When BaGa2Se4 (Cccm, #66) is calculated with HSE, the volume is 29.6 Å3/atom.

We ran r²SCAN0 on strontium oxyorthosilicate (I4/mcm, #140) and found that its computed direct gap E_g^dir is 6.86 eV, its D_calc is 4.90 g/cm^3 and its energy above the convex hull of competing phases is 10 meV/atom.

We ran r²SCAN on Sr10MnRu4O20 (I4/mmm) and found that its bulk modulus K is 142 GPa.

When Lu5Se4 (R-3m, #166) is calculated with r²SCAN, the modulus of rigidity is 38 GPa and the tensile modulus is 99 GPa.

We ran r²SCAN on Y6IrS5 (C2/m, #12) and found that its volume is 22.0 Å3/atom.

We ran HSEsol on PbTi2O6 (C2/m, #12) and found that its volume is 11.6 Å3/atom.

When Na2Au3Sn5 (Cmc21, #36) is calculated with r²SCAN, the Drude plasma frequency calculated with r2SCAN is 2.91 eV, the ρ(300 K) for 8 nm × 8 nm wire from r2SCAN is 55.5 μΩ cm, the electrical resistivity due to phonon scattering at 77 K, calculated with Ziman's formula and the r2SCAN functional is 11.39 μΩ cm, the Drude momentum relaxation time at T = 300 K calculated with r²SCAN is 11.2 fs, the temperature coefficient of resistivity (TCR) due to electron-phonon scattering at 300 K, calculated with r2SCAN is 0.341 % per K and the ratio of the resistivity along the least conductive direction to that along the most conductive is 2.94.

When KAg2PS4 (I-42m) is calculated with HSE, the computed direct gap E_g^dir is 2.62 eV.

When Mg3Si9B36C (R3m, #160) is calculated with r²SCAN, the E_form is -0.09 eV per atom.

We ran r²SCAN+rVV10 on Mg4CdTe5 (P3m1, #156) and found that its D_calc is 4.18 g/cm^3, its energy above the convex hull of competing phases is 1 meV/atom and its atomization energy per atom is 3.04 eV per atom.

We ran HSE on ZnBe2Se3 (Cc) and found that its computed direct gap E_g^dir is 3.83 eV.

When orpiment (As2S3) (P21/c) is calculated with HSE, the computed direct gap E_g^dir is 2.94 eV. In the lab, As2S3 (phase not stated) shows a smallest direct gap of 2.9 eV (single crystal, 10 K, strong direct-transition edge, optical absorption).

We ran r²SCAN on LaCdAsO (P4/nmm, #129) and found that its net spin moment is 0.00 μ_B/atom.

When La5As4Br (I4/m, #87) is calculated with r²SCAN+rVV10, the E_form is -1.86 eV per atom.

We ran r²SCAN+rVV10 on the (021) surface of InSb-IV (Cmcm) and found that its E_surf is 0.48 J/m^2.

We ran r²SCAN on LaPd4Sb2 (P42/mnm, #136) and found that its modulus of rigidity is 38 GPa and its tensile modulus is 103 GPa.

We ran r²SCAN+rVV10, from the Fermi surface on platinum sesquisulfide (R-3m, #166) and found that its average unscreened plasma frequency is 2.74 eV.

When Zn2TeSe (I-42d, #122) is calculated with strained cells' levels (r²SCAN, without spin-orbit coupling), the deformation potential constant E_1 for electrons is 6.7 eV.

We ran r²SCAN on Sr3Co(CN)3 (P63/m, #176) and found that its D_calc is 3.78 g/cm^3, its energy above the convex hull of competing phases is -94 meV/atom and its atomization energy per atom is 5.47 eV per atom.

When ErZnAl (P63/mmc) is calculated with r²SCAN, from the optical spectrum, the free-carrier plasma frequency ω_p is 4.78 eV.

We ran r²SCAN on lutetium digermanate (C2/m, #12) and found that its net spin moment is 0.00 μ_B/atom.

When Li2CuSn2 (I41/amd, #141) (pH: 7) is calculated with a Pourbaix diagram (r²SCAN+rVV10, with tabulated energies of ions and oxides), the ΔG_pbx (pH 7, 1.23 V) is 3.77 eV per atom, the proportion of atoms other than O and H forming aqueous or gaseous species at 1.23 V and pH 7 is 40 % and the Pilling–Bedworth ratio for the O-containing solids formed at pH 7 and 1.23 V is 1.0.

We ran r²SCAN on the (11-21) Zr2Fe3Ge surface (P63/mmc, #194) and found that its E_surf is 2.24 J/m^2.

When ZnSc6S4 (C2/m) is calculated with r²SCAN, the net spin moment is 0.00 μ_B/atom.